According to HSE06, pseudobrookite TiGa2O5 has a calculated band gap E_g of 4.6 eV.
At the HSE06 level, Zn3SmP3 (P63/mmc, no. 194) (remark: 4f levels left out) shows a calculated band gap E_g of 0.6 eV.
According to HSE06, SnAgLa3Se7 (P63, no. 173) has a calculated band gap E_g of 2.2 eV.
According to LDA, Zn5In2S8 (I-4m2) has a calculated band gap E_g of 1.5 eV. In experiments on Zn5In2S8 (hexagonal), the band gap is 2.84 eV.
According to HSE06, InBi3S6 (P21/m, no. 11) has a calculated band gap E_g of 1.8 eV.
According to HSE06, BaAu2P4 (Fddd) has a calculated band gap E_g of 0.7 eV.
According to HSE06+D3, CdTeI (C2/m, no. 12) has a calculated band gap E_g of 1.8 eV.
According to HSE06, AlGa2AsTe3 (Cm, no. 8) has a calculated band gap E_g of 1.3 eV.
According to HSE06, Ag2SrSiSe4 (I-42m, no. 121) has a calculated band gap E_g of 0.9 eV.
According to r2SCAN, MoHfSi (P-62m, no. 189) has a calculated band gap E_g of 0.0 eV.
According to r2SCAN, Al2AuAgO4 (P-6m2, no. 187) has a calculated band gap E_g of 0.7 eV.
At the r2SCAN level, La8Si5ON14 (P-1, no. 2) shows a calculated band gap E_g of 2.7 eV.
According to r²SCANh, SnBe16Si15As32 (I-4, no. 82) has a calculated band gap E_g of 1.8 eV.
According to HSE06, GaBaF5 (P212121, no. 19) has a calculated band gap E_g of 8.5 eV.
At the HSE06 level, natisite-type TiNa2GeO5 shows a calculated band gap E_g of 5.4 eV.
According to DD-RSH-CAM with spin-orbit coupling, InScS3 (I41md, no. 109) has a calculated band gap E_g of 2.3 eV.
At the HSE06 level, SmAlO3 (Pnma) (remark: 4f levels left out) shows a calculated band gap E_g of 6.2 eV.
At the r2SCAN level, chalcopyrite CaGeN2 shows a calculated band gap E_g of 3.4 eV.
According to HSE06, Sr2NiMoO6 (I4/m) has a calculated band gap E_g of 3.4 eV. In the lab, Sr2NiMoO6 (I4/m) shows a band gap of 2.1 eV (nanostructure, optical absorption).
According to HSE06, LiGeSbTe3 (P3m1) has a calculated band gap E_g of 1.1 eV.
At the r2SCAN level, Al3Fe7 (P4/mmm, no. 123) shows a calculated band gap E_g of 0.0 eV.
At the r2SCAN level, Pd18BTe24 (Cm, no. 8) (spin-unpolarized) shows a calculated band gap E_g of 0.0 eV.
According to HSE06, CaNiAs (I41md) has a calculated band gap E_g of 0.0 eV.
According to HSE06, GaZn2O2N (Cmc21, no. 36) has a calculated band gap E_g of 2.4 eV.